formula & symmetry & case & functional & result & lab value \\
\hline
Li4Sn & I-42d & - & r2SCAN & theoretical least direct gap 0.27 eV & - \\
Co2O3 & R-3 & - & r²SCAN+U & largest atomic moment 2.93 μB; magnetisation 1.01 T & - \\
Na4Fe2O5 & P-1 & - & a learned potential, which relaxed it where DFT didn't & volume, as a learned potential alone relaxes it 14.17 Å³ per atom; formation energy, as a learned potential alone relaxes it -1.688 eV per atom; energy above rivals, as a learned potential alone relaxes it 74 meV per atom & - \\
PtTeCl & P-1 & no spin & r²SCAN+D4 & formation energy -0.47 eV per atom & - \\
alpha-MnSO4 & - & - & r²SCAN+rVV10 & density 3.54 g/cm³; energy above competing phases -79 meV/atom; cohesive energy 4.76 eV/atom & density 3.47 g/cm³ (α, X-ray density, from lattice constants) \\
Rb2Cu3O4 & R-3m & - & r²SCAN+rVV10 & formation energy -1.01 eV per atom & - \\
LuAsS & Pnma & - & r2SCAN & formation energy -1.68 eV per atom & - \\
KScCl2F2 & P4/mmm & - & r2SCAN & formation energy -3.20 eV per atom & - \\
Cs4TiTe4 & P-421c & - & PBE & volume 52.2 Å³ per atom & - \\
CsCl-type VTc & - & - & r2SCAN & volume 13.6 Å³ per atom & volume 13.84 Å³/atom (diffraction) \\
Sm2Rh2CdH2 & P4/mbm & - & r2SCAN & volume 16.6 Å³ per atom & - \\
Tl2PdBr5Cl & Cm & - & HSE06 & theoretical band gap 1.48 eV & - \\